tin hafnium oxide (SnHfO3) (space group R3m), initialized in the R3c phase by rSCAN -> theoretical band gap 3.17 eV
α-Sr2VO4, under biaxial strain of +2% in the (001) plane by PET-OMat-S (machine-learned potential) -> lowest optical phonon at the zone centre (negative if imaginary) 83.77 cm⁻¹
barium magnesium arsenide (BaMg2As2) (space group Fddd) by r²SCAN0 -> theoretical band gap 2.28 eV
intermetallic Ti2CuAl (space group Pmmm) by r²SCAN+SOC -> energy of formation -0.25 eV per atom
cerium oxyselenide (space group P-3m1), in the Yb2O2Se lattice by MACE-MPA-0 (machine-learned potential) (remark: doubtful: it relaxed to a cell whose proportions differ from the given one's by over 8%) -> lowest optical phonon at the zone centre (negative if imaginary) 95.42 cm⁻¹
zinc-blende HgSe (space group F-43m), -3% biaxial strain in the (111) plane, other dimensions held by r²SCAN -> energy relative to the unstrained cell 20.38 meV/atom, mean in-plane stress, positive in tension -3.848 GPa
Ta2CrMn2Re (space group C2/m) by AM05 -> net moment 0.45 μB per atom
Ba2SeH2 (space group P-3m1), at a pressure of 8 GPa by r²SCAN+D4 -> static permittivity 8.7
intermetallic Ti4WIr3 (space group I4/mmm) by LAK -> theoretical band gap 0.00 eV
potassium platinum selenide (K2PtSe2) (space group Immm) by GGA-PBEsol -> static permittivity 10.2
Ta2WSiC4 (space group P3m1), (0001)-plane biaxial strain: +1.6%, cell clamped out of plane by HSE (remark: without LO-TO splitting) -> top optical phonon 713 cm⁻¹
intermetallic ZrTiAg (space group I4mm), uniaxially strained by -1% along [100] by HSE -> volume 19.1 Å³ per atom
PbGe4C (space group P3m1) by LDA -> lowest optical phonon at the zone centre (negative if imaginary) 29.11 cm⁻¹
indium gallium phosphide (InGaP2) (space group P3m1), -2.25% strain along the [1-100] axis, no transverse cell relaxation by r²SCAN -> mean distance to the nearest neighbour 2.394 Å, shortest distance from Ga to its first shell of neighbours 2.351 Å, longest distance from Ga to its first shell of neighbours 2.409 Å
rubidium cadmium fluoride (Rb2CdF6) (space group Fm-3m) by GGA-PBEsol (remark: without LO-TO splitting) -> top optical phonon 464 cm⁻¹
Cs6OTe2 (space group P-3m1) by r²SCAN -> energy of formation -1.24 eV per atom
intermetallic Mo3Co (space group Pm-3n) by HSE -> density of states within about 0.2 eV of the Fermi level 0.578 states/eV per atom, spin polarisation near the Fermi level -1.23 %, largest spin moment on one atom 2.248 μB
Bi4SeTe5 (space group R-3m), +1.6% strain along the [1-100] axis, no transverse cell relaxation by rVV10 (remark: without LO-TO splitting) -> top optical phonon 137 cm⁻¹
Ca2Pt3Ag (space group R-3m) by r²SCAN+SOC -> density of states within about 0.2 eV of the Fermi level 0.542 states/eV per atom
GaAl4N2P3 (space group I-4m2) by GGA-PBEsol (remark: without LO-TO splitting) -> top optical phonon 579 cm⁻¹
lutetium copper oxide (LuCuO2) (space group R-3m), under biaxial strain of +2% in the (10-10) plane by BLYP -> volume 15.9 Å³ per atom
potassium silver carbide (KAgC2) (space group P4/mmm), under biaxial strain of -0.75% in the (110) plane by GGA-PBEsol (remark: without LO-TO splitting) -> top optical phonon 2002 cm⁻¹ [measured: unstrained KAgC2 (P4/mmm): highest zone-centre phonon 1963 cm⁻¹ (Raman)]
PbZn3SSe3 (space group Cm) by HSE -> energy of formation -0.71 eV per atom
dilithium peroxide (space group P4_2/mnm), at a pressure of 10 GPa by GGA-PBEsol -> theoretical smallest direct gap 3.339 eV [measured: LiO (P63/mmc) at ambient pressure: optical gap 3.0 eV (powder, 295 K, UV/Vis diffuse reflectance)]
barium nickel trioxide (space group P6_3mc), uniaxially strained by +3% along [11-20] by PET-OMat-S (machine-learned potential) -> energy relative to the unstrained cell 4.807 meV/atom, uniaxial stress, positive in tension 3.639 GPa
LaSbS2F2 (space group Pmn2_1) by HSE06+D3(BJ) -> lowest optical phonon at the zone centre (negative if imaginary) -73.41 cm⁻¹
strontium calcium gold arsenide (Sr3CaAu4As4) (space group C2/m) by LDA (remark: doubtful: it includes the strain energy of another functional's geometry) -> energy of formation -0.93 eV per atom
intermetallic NbRh2Al (space group P4/mmm), in the MoRh2Al lattice by r²SCAN+rVV10 -> density of states within about 0.2 eV of the Fermi level 0.486 states/eV per atom, mean Fermi velocity 6.298 10⁵ m/s, Drude plasma energy (mean over directions) 6.680 eV, Drude plasma energy (in the basal plane) 6.594 eV, Drude plasma energy (along c) 6.850 eV, resistivity times mean free path, ρλ (mean over directions) 8.111 10⁻¹⁶ Ω m²
intermetallic TiMo2Ru (space group I4/mmm) by PET-MAD-S 1.6 (machine-learned potential) -> lowest optical phonon at the zone centre (negative if imaginary) 136.2 cm⁻¹
wolframite-type scandium orthotantalate, uniaxially strained by -1% along [100] by PET-OMat-S+D3(BJ) (machine-learned potential) -> energy relative to the unstrained cell 0.553 meV/atom, uniaxial stress, positive in tension -1.484 GPa
L12 Cu3Pt by r²SCAN -> density of states within about 0.2 eV of the Fermi level 0.418 states/eV per atom, mean Fermi velocity 5.615 10⁵ m/s, shear modulus (Hill average) 59.88 GPa, Young's modulus (Hill average) 162.5 GPa, elastic constant C11 237.1 GPa, elastic constant C12 165.2 GPa
intermetallic RuIr (space group Pmma) by r²SCAN -> density 17.59 g/cm³, mean distance to the nearest neighbour 2.667 Å, lattice constant a 4.320 Å, lattice constant b 2.717 Å, lattice constant c 4.717 Å, mean distance from the Ir site to its 12 nearest neighbours 2.696 Å